Simulation summary

With r²SCAN, we obtain for HfNiGe in F-43m a calculated band gap of 0.72 eV.

Calculations on TaWN in No. 156 (lattice fixed to that of TaWC) with r²SCAN yield a calculated band gap of 0.00 eV.

Calculations on AlSb in F-43m (+3% uniaxial strain along [110]) with HSE06 yield a calculated band gap of 1.53 eV. Measurements on unstrained AlSb (sphalerite, F-43m) find a band gap of 1.58 eV (300 K, indirect).

Calculations on beta-strontium bromide in No. 225 with GW (G0W0 from LDA) yield a calculated band gap of 6.13 eV.

Calculations on antifluorite sodium selenide (pressure: 2 GPa) with mBJ yield a calculated band gap of 4.55 eV.

With PBE, we obtain for ordered HgTe₀.₅S₀.₅ in No. 115 a calculated band gap of 0.00 eV.

Calculations on rock-salt KBr in Fm-3m with HSE06 yield a calculated band gap of 5.55 eV. When it is measured, the band gap is 7.4 eV.

With PBEsol, we obtain for wurtzite cadmium sulfide (+1.5% biaxial strain parallel to (0001), zero out-of-plane strain) a calculated band gap of 1.04 eV. When unstrained CdS (wurtzite, P63mc) is measured, the band gap is 2.5 eV (bulk).

Calculations on NaNbS₂ in No. 194 (lattice fixed to that of NaNbSe₂) with PBE0@PBE yield a calculated band gap of 1.29 eV.

With GW (G0W0 from PBEsol), we obtain for 3C-silicon carbide (+1% (110) biaxial strain) a calculated band gap of 2.14 eV. When unstrained SiC (β (cubic, 3C), F-43m) is measured, the band gap is 2.3 eV.

Calculations on cubic antiperovskite Sr₃NSb with LDA (remark: doubtful: the gap is so narrow that the bands may be crossed or inverted) yield a calculated band gap of 0.05 eV. When it is measured, the band gap is 1.15 eV (powder, diffuse reflectance).

With GW (G0W0 from PBE), we obtain for B1 sodium bromide a calculated band gap of 6.83 eV. When NaBr (Fm-3m) is measured, the band gap is 7.5 eV (rock-salt, approximate).

With r²SCAN, we obtain for ordered Mg₀.₅Zn₀.₅Se in No. 166 (sheared by +2.25% between the [112̄0] and [0001] axes) a calculated band gap of 0.82 eV.

With r²SCAN, we obtain for TiTaAg₂ in No. 187 (lattice fixed to that of TiTaCu₂) a calculated band gap of 0.00 eV.

With PBEsol, we obtain for wurtzite boron phosphide in No. 186 (pressure: 2 GPa) a calculated band gap of 0.77 eV. Measurements on BP (F-43m) at ambient pressure find a band gap of 2.1 eV (indirect).

Calculations on rock-salt sodium chloride (pressure: 2 GPa) with HSE06@PBE yield a calculated band gap of 6.78 eV. In the lab, NaCl (NaCl structure, Fm-3m) at ambient pressure shows a band gap of 8.5 eV (approximate value).